[r2SCAN+rVV10] TiCoB3 (space group Cmcm): cell volume per atom = 8.1 Å³/atom
[PET-OMAD-S (machine-learned potential)] Cs3RbK2Bi2 (space group P3m1): formation enthalpy = -0.39 eV per atom
[LAK] CsGeI3 (space group R3m) (remark: doubtful: the k-mesh, or the interpolation on it, may be too coarse): reciprocal of the direction-averaged inverse hole effective mass = 0.117 m0
[r2SCAN] AuGaS2 (space group I-42d): cell volume per atom = 21.1 Å³/atom
[r2SCAN] CuCrTe2 (space group R-3m): cell volume per atom = 27.5 Å³/atom
[PBEsol] Nb2Ti2MoWCo2 (space group Pma2), 2:2 superlattice: DOS near E_F (about ±0.4 eV) = 0.915 states/eV per atom
[LAK] ZrPdGa (space group P63/mmc): DOS near E_F (about ±0.4 eV) = 0.597 states/eV per atom
[HSE06] Be4CoAl (space group F-43m): formation enthalpy = -0.26 eV per atom
[PET-OMAD-S (machine-learned potential)] TiTaCN (space group C2/m): cell volume per atom = 10.2 Å³/atom
[r2SCAN] Mn2FeIr2CoAlGa (space group Pmm2), 1:1 superlattice (remark: doubtful: the cells may differ in a second way, such as a distortion that only some of them made, so their differences needn't come from the stated change): formation enthalpy = -0.43 eV per atom
[r2SCAN] CsSrSb (space group P4/nmm): formation enthalpy = -1.01 eV per atom
[MACE-MPA-0 (machine-learned potential)] Hf2Sc2IrNi2Zn (space group R-3m), 2:2 superlattice: Voigt–Reuss–Hill shear modulus = 44.62 GPa, aggregate Young's modulus Y (VRH) = 119.2 GPa, elastic stiffness c11 = 195.4 GPa, elastic stiffness c12 = 100.2 GPa, elastic stiffness c13 = 81.31 GPa, elastic stiffness c33 = 180.7 GPa
[r2SCAN] Mn2Co2Pt2AlGa (space group P-4m2), 1:1 superlattice: calculated E_g = 0.00 eV
[PET-MAD-S 1.6 (machine-learned potential)] Nb4Pt (space group R-3m): elastic stiffness c44 = 43.67 GPa, highest phonon frequency at q = 0 for the cell used in the calculation = 204.8 cm⁻¹, Poisson's ratio ν_H in the Hill approximation = 0.366, polycrystalline longitudinal sound velocity = 4.539 km s⁻¹, transverse elastic wave velocity in the polycrystal = 2.084 km s⁻¹, elastic-constant Debye temperature T_D = 269.2 K
[MACE-MPA-0 (machine-learned potential)] IrPtSi2 (space group Pmc21), 1:1 superlattice: elastic-constant Debye temperature T_D = 360.0 K
[HSE06+D3(BJ)] TaPtSe4 (space group P-3m1), 2:2 superlattice: DOS near E_F (about ±0.4 eV) = 0.243 states/eV per atom
[MACE-MPA-0 (machine-learned potential)] ScCoBC (space group Pmm2), 2:2 superlattice: formation enthalpy = -0.34 eV per atom
[CAM-B3LYP] CsRbZn2SbP (space group P-3m1), 2:2 superlattice (remark: doubtful: differences from other cells or methods may come from unequal k-meshes, smearings or other settings): calculated E_g = 2.80 eV
[PBEsol] La2ZrTiSiGe (space group P222), 2 + 2 superlattice: DOS near E_F (about ±0.4 eV) = 1.203 states/eV per atom
[r2SCAN] CsKGa2Pb2 (space group P4mm): cell length a = 4.772 Å, lattice constant c = 9.314 Å, ρ = 5.683 g/cc, average nearest-neighbor distance ⟨d_NN⟩ = 3.165 Å, mean bond length at the Ga site for 4-fold coordination = 2.942 Å
[optB88-vdW] HfRuSi (space group P-6m2): calculated E_g = 0.00 eV
[HSE03] NpO2F2, isolated sheet, bilayer, parallel stacking, O over O: magnetization M = 0.20 μB/atom
[LDA] MnCu2Ag2ZnAl2 (space group P4mm), 1:1 superlattice: magnetization M = 0.41 μB/atom
[PBEsol+DMFT] CaCoAuSiGe (space group Imm2), 1:1 superlattice: largest local d moment surviving at long times in the paramagnet = 0.678 Bohr magnetons, largest instantaneous d-electron local moment = 1.488 Bohr magnetons, quasiparticle mass enhancement = 2.006
[LDA] TaNbCr2C2 (space group P3m1): DOS near E_F (about ±0.4 eV) = 0.523 states/eV per atom
[PBEsol] scheelite-type SrMoO4: cell volume per atom = 14.4 Å³/atom; vs expt.: volume 14.59 Å³/atom (diffraction)
[r2SCAN] Sc3PS2 (space group Immm): ρ = 3.504 g/cc, average nearest-neighbor distance ⟨d_NN⟩ = 2.601 Å, cell length a = 3.716 Å, cell parameter along the b axis = 5.245 Å, lattice constant c = 11.18 Å, mean bond length at the P site for 6-fold coordination = 2.594 Å
[PET-MAD-S 1.6 (machine-learned potential)] MgHfZr (space group P21/m), 2:2 superlattice: bulk modulus = 64 GPa
[PBEsol] Sr3Ca3Sn2O (space group P3m1), 1:1 superlattice (remark: doubtful: the average over energy may be far from the value at the Fermi level itself, and can even change the other way): DOS near E_F (about ±0.4 eV) = 0.321 states/eV per atom
[HSE06] Ta3Nb3Pt2 (space group R32), 1:1 superlattice (remark: doubtful: it includes the strain energy of another functional's geometry): formation enthalpy = -0.52 eV per atom
[OFR2] MgCdZnHgSe4 (space group Pm), 2:2 superlattice: average electron effective mass = 0.09 m0
[PET-OMat-S (machine-learned potential)] Mg2Zn2S2SeTe (space group Pm), 2:2 superlattice: bulk modulus = 51 GPa